Q: What does PW91 give for AlCr₂N₄W (P3m1) (remark: doubtful)?
A: The density of states within about 0.4 eV of the Fermi energy is 0.606 states/eV per atom.

Q: What does PBE give for CGeSn₂ (P3m1) (remark: doubtful)?
A: The density of states within about 0.2 eV of the Fermi energy is 0.211 states/eV per atom.

Task: estimate the PBE result for MgO₂ (R3̄m).
Answer: calculated minimum direct band gap 2.341 eV
When MgO2 (Pa-3) is measured, the optical gap is 4.41 eV (nanostructure, UV-Vis absorption).

Q: What does LDA give for BaO₆PbZr₂ (Cm)?
A: The calculated bandgap energy is 3.43 eV.

Task: estimate the PET-OMat-S (machine-learned potential) result for GeSi₉ (Cm).
Answer: Voigt–Reuss–Hill shear modulus 58.76 GPa, Young's modulus (Voigt–Reuss–Hill average) 143.1 GPa, Hill-averaged Poisson ratio 0.217, Vickers hardness (empirical model) 8.873 GPa, speed of sound (longitudinal, polycrystalline) 7.895 km s⁻¹ and polycrystalline shear wave velocity 4.745 km s⁻¹

Q: What does HSEsol give for Ge₂Te₅V₂ (P3m1)?
A: The magnetization M is 0.50 Bohr magnetons per atom.

Task: estimate the r2SCAN result for R-phase BiFeO₃ (at 4 GPa).
Answer: calculated minimum direct band gap 1.838 eV

Q: What does PET-OMat-S (machine-learned potential) give for InScNAs (P3m1) (remark: without LO-TO splitting)?
A: The highest Γ-point phonon frequency is 448 cm-1.

Q: What does PBEsol give for AlGaIn₂O₆ (Cm) (-3.6% biaxial strain in the (100) plane, other dimensions held) (remark: doubtful: two programs disagree under PBEsol)?
A: The strain energy per atom is 34.58 meV atom⁻¹.

Q: What does rev-vdW-DF2 give for GeO₂Sn (P4/nmm)?
A: The volume per atom is 16.1 Å³/atom.

Q: What does PBEsol give for a sheet of Cd2SSe?
A: The E_vac − E_CBM is 4.51 eV.

Task: estimate the PBE+D3(BJ) result for MoS₈W₃ (Imm2) (-3% biaxial strain in the (010) plane, other dimensions held) (remark: doubtful).
Answer: electron band mass 0.43 m_e

Task: estimate the HSE06@PBE result for beta-Y2Si2O7 (C2/m).
Answer: calculated minimum direct band gap 6.644 eV

Q: What does PBE+D3(BJ) give for InTe (P6₃/mmc) (remark: without LO-TO splitting)?
A: The highest Γ-point phonon frequency is 202 cm-1.

Q: What does PET-MAD-S 1.6 (machine-learned potential) give for B1 ClRb (+3% biaxial strain in the (001) plane, other dimensions held)?
A: The strain energy per atom is 8.055 meV atom⁻¹ and the half-trace of the in-plane stress tensor (compression negative) is 1.077 GPa.

Task: estimate the PET-OMat-S (machine-learned potential) result for Al₂Mo₃Nb₃ (R32) (-2% biaxial strain in the (0001) plane).
Answer: volume per atom 16.2 Å³/atom